DFT results

Within SevenNet-0 (machine-learned potential), trigonal Al1 As3 Ga1 In1 (space group #156) is found to have a heat of formation of -0.34 eV/atom.
Within r2SCAN0, Sn substituting for As (6-fold site) in As2S3 (space group C2/m) (1 in 12) (remark: doubtful) is found to have a net μ_spin per cell of 0.000 μ_B and a maximum site-projected spin moment of 0.000 μ_B.
Within r²SCAN, triclinic Ge2 Pb1 Si1 (space group #1) is found to have a DOS near EF (about ±0.4 eV) of 0.078 states/eV per atom.
Within HSE, a sheet of Sn2SO is found to have a theoretical band-gap energy of 2.21 eV.
Within MS2, Bi substituting for Si (site 3 of 3) in Si3Ge3N8 (space group Pm) (1 in 6) is found to have a theoretical energy of the lowest unoccupied state relative to the highest occupied state of 0.000 eV.
The (010) surface of monoclinic ZrO2 (space group P21/c) (7.9 Å film) was studied in r²SCAN, where its theoretical min. direct gap equals 2.547 eV. Experimentally, bulk ZrO2 (monoclinic, P21/c) has a smallest direct gap of 5.3 eV (electron energy loss spectroscopy).
The V_Ga^× defect (site 2 of 2) in monoclinic Cd1 Ga2 Li1 (space group #10) (24-site supercell, all Δμ = 0 relative to the elemental phases) was studied in GGA-PBEsol, where its E_form equals 0.49 eV.
The V_Ge^× defect (site 3 of 3) in triclinic Ge3 Si5 (space group #1) (supercell size: 32 atoms) was studied in GGA-PBEsol, where its mean radial displacement of the defect's first coordination shell (positive outward) equals -0.579 Å and its max. displacement of host atoms equals 1.984 Å.
The Si_As defect (site 1 of 2) in orthorhombic As2 Ga1 Li1 Na2 (space group #64) (1 out of 8) was studied in GGA-PBE, where its substitution energy equals 1.95 eV.
Within r²SCAN, NaCl-type SnSe (110) (t_film = 14.9 Å) (remark: doubtful: it includes the strain energy of another functional's geometry) is found to have a surface energy σ of 0.35 J/m².
Within revPBE, zincblende BP (110) (t_film = 11.2 Å) is found to have an electron affinity of 5.21 eV.
The (010) surface of InGa2Al2As5 (space group Cm) (6.2 Å film) was studied in HSE, where its ionization energy equals 5.58 eV.
Within LDA, rhombohedral As2 Cd1 Sn1 (space group #166) is found to have an atomic volume of 22.1 Å^3/atom.
Within GGA-PBEsol, monoclinic Ge2 Si2 Ta1 Ti1 (100) (space group #5) (t_film = 6.4 Å) is found to have a theoretical band-gap energy of 0.00 eV.
The Ga_In defect (site 1 of 3) in rhombohedral In3 O6 Sc1 (space group #146) (1 out of 9) was studied in MACE-MPA-0 (machine-learned potential), where its substitution energy equals -0.41 eV.
tetragonal O2 Pb1 Sn1 (space group #99) was studied in rev-vdW-DF2, where its atomic volume equals 19.0 Å^3/atom.
Within GFN1-xTB (tight binding), rhombohedral Al1 As1 Ga1 P1 (space group #160) (remark: doubtful: the cell and its end members may not have kept one structure) is found to have an alloy formation enthalpy from the R3m parent compounds Al2PAs and Ga2PAs of -32.38 meV/atom.
rhombohedral Cu3 In1 O2 (space group #166) was studied in r²SCAN, where its DOS near EF (about ±0.4 eV) equals 0.093 states/eV per atom.
The (11-20) surface of PbMgSe2 (space group R-3m) (6.1 Å film) was studied in r²SCAN, where its surface energy σ equals 0.63 J/m².
A neutral V-on-Nb antisite (site 4 of 4) in Ta3Nb4VN8 (space group Cm) (32-atom cell, from the pure elements) was studied in GGA-PBEsol, where its E_form equals 0.31 eV.
Within PET-OMat-S (machine-learned potential), Ca4SiGe7 (space group R3m) is found to have an atomic volume of 24.3 Å^3/atom.
Within PBE+D3, rhombohedral Al2 As1 Bi1 (11-20) (space group #160) (t_film = 8.4 Å) is found to have an electron affinity of 3.81 eV.
Within GGA-PBEsol, tetragonal Ca1 Mn1 Zn2 (100) (space group #129) (t_film = 4.0 Å) is found to have a magnetic moment per atom of 0.82 μB/atom.
Within LDA, monoclinic Ag2 Cu1 Sn1 (010) (space group #11) (t_film = 6.8 Å) (remark: doubtful: it includes the strain energy of another functional's geometry) is found to have a surface energy σ of 1.00 J/m².